Computed values

Q: What does r²SCAN+rVV10 give for LuCI in C2/m, #12?
A: The width of the clear window above the lowest plasmon is 0.68 eV, the width of the hyperbolic range of photon energy is 1.87 eV, the chroma C* is 21, the lightness L* is 55, the redness a* is 16 and the yellowness b* is 13.

Task: estimate the r2SCAN result for RbAu5P2 in I4/mmm, #139.
Answer: density 7.77 g/cm³, energy above competing phases 38 meV/atom and cohesive energy 3.32 eV/atom

Q: What does r²SCAN+rVV10 give for SrCu2GeSe4 in Ama2, #40?
A: The net moment is 0.00 μB per atom.

Q: What does r²SCAN+rVV10 give for Hf3TiN2Cl4 in P3m1, #156?
A: The calculated band gap is 0.00 eV.

Q: What does r²SCAN with spin-orbit coupling give for Ba2Pt in P42/mnm, #136?
A: The band gap by r2SCAN with spin-orbit coupling is 0.00 eV.

Q: What does r2SCAN give for NaIO3 in R3c, #161?
A: The energy of formation is -0.92 eV per atom.
When NaIO3 (Pnma) is measured, the formation enthalpy is -481.8 kJ/mol (298.15 K, National Bureau of Standards evaluation of thermochemical measurements).

Q: What does r2SCAN give for KNiPo2 in R-3m, #166?
A: The energy of formation is -0.32 eV per atom.

Q: What does r2SCAN give for CrOsAs4 in P2/m?
A: The density is 8.65 g/cm³, the energy above competing phases is 33 meV/atom and the cohesive energy is 4.09 eV/atom.

Task: estimate the r²SCAN+rVV10 result for Bi4O7 in P212121, #19.
Answer: net moment 0.00 μB per atom

Q: What does r²SCAN+rVV10 with independent particles and r²SCAN+rVV10's gap give for CsBrF6 in R-3, #148 (gap: own, wavelength: 589, thickness: 500)?
A: The spread of the onset of absorption between polarisations is 0.04 eV, the absorption coefficient at 589 nm is 0.00 per μm, the electronic permittivity by independent particles is 3.23 and the Abbe number is 14.9.

Q: What does r2SCAN give for KSrSb in Pnma?
A: The volume is 40.1 Å³ per atom.

Task: estimate the PBE result for Rh6PbAs4 in P-6m2, #187.
Answer: volume 16.1 Å³ per atom

Task: estimate the r²SCAN+rVV10 result for PbSbF5 in Imm2, #44.
Answer: density 6.29 g/cm³, energy above competing phases 132 meV/atom and cohesive energy 3.92 eV/atom

Task: estimate the r²SCAN, of the electrons alone result for Ag2PbBr4 in I4/mmm, #139.
Answer: refractive index 2.296 and birefringence 0.152

Q: What does r2SCAN give for Be2ThSe4 in Cccm?
A: The volume is 21.8 Å³ per atom.

Q: What does r2SCAN give for RbIn4 in I4/mmm, #139?
A: The resistivity at 300 K is 22.9 μΩ cm.

Q: What does r2SCAN give for NaZr2N3 in Cm, #8?
A: The volume is 12.5 Å³ per atom.

Q: What does r2SCAN give for Na2PdCl4 in C2/m (no spin)?
A: The volume is 24.4 Å³ per atom.
Experiment gives Na2PdCl4 (P4/ncc) a volume of 24.56 Å³/atom (diffraction).

Task: estimate the r²SCAN+rVV10 with independent particles and HSE06's gap, where absorption reaches 1 per μm result for SrP in P-62m, #189 (remark: by direct transitions alone, 0.75 eV above the indirect gap).
Answer: photon energy at which absorption reaches 1 per μm 1.90 eV

Q: What does r²SCAN+rVV10 give for RbCu4Se3 in Cmcm, #63?
A: The density is 5.71 g/cm³, the cohesive energy is 3.62 eV/atom and the states at Fermi level is 0.414 per eV per atom.

Q: What does r²SCAN+D4 give for Y2CF2 in P-3m1, #164?
A: The density is 5.18 g/cm³ and the energy above competing phases is -108 meV/atom.

Q: What does r2SCAN give for Y3TcRuSi3 in Cmc21, #36?
A: The spin polarisation of the current, negative for the minority spin is 0.0 %, the lowest plasma frequency of any direction is 1.50 eV, the highest plasma frequency of any direction is 3.34 eV, the resistivity times mean free path is 27.1 10⁻¹⁶ Ω m², the resistivity times mean free path, along the best axis is 13.6 10⁻¹⁶ Ω m² and the resistivity times mean free path, along the worst axis is 65.9 10⁻¹⁶ Ω m².

Task: estimate the r²SCAN+rVV10 result for NaAgIn4Pb in P4/nmm.
Answer: volume 25.0 Å³ per atom

Q: What does HSE06 give for Sb2O2(SO4) in C2, #5?
A: The calculated least direct gap is 5.52 eV.